DFT results

* tetragonal TiZnN2 (#122), neutral antisite zinc on the titanium sublattice, 40-atom supercell: AM05 net spin magnetization integrated over the cell 2 μB, largest local spin magnetic moment μ_spin 0.238 μB
* NbCo (P63/mmc): PBEsol theoretical band gap 0.00 eV
* Ti2As (P31m), neutral Ti vacancy (12-fold site), 54-atom cell, As-rich: HSE06 (remark: doubtful: it includes the strain energy of another functional's geometry) ΔE_f -1.01 eV
* UAsS (I4/mmm): LDA total magnetic moment per atom 0.64 μ_B/atom; vs expt.: UAsS (P4/nmm): saturation moment per atom = 0.39 μB (4.2 K, spontaneous moment from easy-axis magnetisation)